{"formula": "PtNi₂Ag₃O₆", "sg": "C2/m, monoclinic", "xc": "PBEsol+DMFT", "largest long-lived d-shell local moment in the paramagnetic state [μ_B]": 1.730, "max. d-shell μ_inst [μ_B]": 1.823, "mass enhancement m*/m": 2.142}
{"formula": "Na₂HfI₆", "sg": "R3̄, rhombohedral", "case": "nanosheet, 1 layer", "xc": "evGW0@r²SCAN", "theoretical energy band gap [eV]": 5.61}
{"formula": "LaAuCu2", "sg": "R3m", "case": "(11-20) surface, 4.3 Å film", "xc": "PBEsol", "DOS within ~0.2 eV of EF [states/eV per atom]": 0.581}
{"formula": "double perovskite Ca₂NiWO₆", "case": "substitutional Mn impurity at the Ni site, 1 in 4", "xc": "DD-r²SCANH", "theoretical largest energy gap near the Fermi level [eV]": 2.694, "theoretical ε(lowest unoccupied) − ε(highest occupied) [eV]": 2.694, "net spin magnetisation per cell [μ_B]": 11, "largest on-site spin moment [μ_B]": 4.362}
{"formula": "Li₈TaO₆", "sg": "R3̄, rhombohedral", "case": "substitutional S impurity at the O site, 4.17% S", "xc": "r²SCAN", "DOS within ~0.4 eV of EF [states/eV per atom]": 0.290}
{"formula": "La₃Al₂Sn₂(100)", "sg": "Immm, orthorhombic", "case": "6.6 Å film", "xc": "PBEsol", "work function φ [eV]": 3.48}
{"formula": "PtPdV₆Ge₄", "sg": "Pm, monoclinic", "xc": "PBEsol", "theoretical energy band gap [eV]": 0.00}
{"formula": "CsYbI3", "sg": "Pnma", "xc": "HSEsol", "remark": "4f levels left out", "theoretical direct gap Eg,dir [eV]": 5.024}
{"formula": "SrCeI₄", "sg": "C2/c, monoclinic", "xc": "PBEsol", "theoretical energy band gap [eV]": 0.00}
{"formula": "fergusonite lutetium niobate(110)", "sg": "C2/c, monoclinic", "case": "14.0 Å film", "xc": "r²SCAN+D3(BJ)", "ionization potential [eV]": 5.76}
{"formula": "CsYHgSe₃", "sg": "Cmcm, orthorhombic", "xc": "HSE06", "theoretical direct gap Eg,dir [eV]": 2.372, "observed": "band gap = 2.54 eV (single crystal, (001) face, single-crystal optical absorption)"}
{"formula": "tin dioxide", "case": "nanosheet", "xc": "HSE06", "ionization potential [eV]": 9.57}
{"formula": "Heusler LiNi₂Ge", "case": "substitutional Co impurity at the Ni site, 1 in 16", "xc": "r²SCAN", "cell length a [Å]": 5.612, "mean dopant–neighbour distance over the 8 closest atoms [Å]": 2.422, "ΔV_atom/V_atom [%]": -0.262}
{"formula": "Cr2AlInSe6", "sg": "Cm", "xc": "LDA", "largest on-site spin moment [μ_B]": 2.795}
{"formula": "ordered MoSe₀.₅Te₁.₅", "sg": "P2/m, monoclinic", "case": "nanosheet, 1 layer", "xc": "WC", "remark": "doubtful", "ionization potential [eV]": 4.93}
{"formula": "Nb14ZnSn", "sg": "P4/mmm", "case": "Zr substituting for Nb (site 1 of 5), 1 in 28", "xc": "r²SCAN", "cell length a [Å]": 6.637, "lattice parameter c [Å]": 6.598, "mean dopant–neighbour distance over the 8 closest atoms [Å]": 2.851, "ΔV_atom/V_atom [%]": 0.630}